Q: What does rVV10 give for C14H4Se12 (space group P-1)?
A: The volume is 17.3 Å³ per atom.

Q: What does rev-vdW-DF2 give for Ba₂TlPCl₂ (space group P6̄m2) (-0.75% strain applied along the [11̄00] axis)?
A: The volume is 35.1 Å³ per atom.

Task: estimate the HSE06 result for Ba₄Zn₆TlSiSn₈ (space group I4̄2m).
Answer: volume 26.8 Å³ per atom

Q: What does r²SCAN give for TaNbW₂ (space group Pmmm) (ε_biax = +3% in the (001) plane)?
A: The volume is 17.2 Å³ per atom.

Q: What does LDA give for CsK₂TlCl₄ (space group P2/m)?
A: The volume is 30.7 Å³ per atom.

Task: estimate the MACE-MPA-0 (machine-learned potential) result for TiNb₃Co₇Cu (space group R3m) (-1.5% strain applied along the [112̄0] axis).
Answer: volume 12.8 Å³ per atom

Q: What does r2SCAN+D3(BJ) give for C₁₈H₄F₄N₄S₄ (space group P1̄) (under 2 GPa pressure)?
A: The volume is 10.8 Å³ per atom.
When C18H4F4N4S4 (P-1) at ambient pressure is measured, the volume is 12.15 Å³/atom (93 K, diffraction).

Q: What does PBEsol give for Bi₃AlO (space group Pm3̄m)?
A: The volume is 23.5 Å³ per atom.

Task: estimate the PBEsol result for YAgCuSn (space group F4̄3m).
Answer: volume 19.1 Å³ per atom

Q: What does r²SCAN give for NbRu₅Ge₄ (space group P4/mmm)?
A: The volume is 14.0 Å³ per atom.

Q: What does PBEsol give for KHSO₃ (space group P1̄)?
A: The volume is 13.4 Å³ per atom.

Q: What does r²SCAN give for Pb₂Cd₄Se₃Te₃ (space group Cm)?
A: The volume is 33.4 Å³ per atom.

Task: estimate the PBEsol result for HfPdMnGa (space group F4̄3m).
Answer: volume 14.7 Å³ per atom

Task: estimate the r²SCAN result for Mg₂MoO₄ (space group C2/c).
Answer: volume 16.0 Å³ per atom

Task: estimate the PBEsol result for CrW3C2N2 (space group P3m1).
Answer: volume 9.6 Å³ per atom

Task: estimate the PBEsol result for Pt₂Cu₃Al₅ (space group P4/mmm) (+2.4% strain applied along the [110] axis).
Answer: volume 13.7 Å³ per atom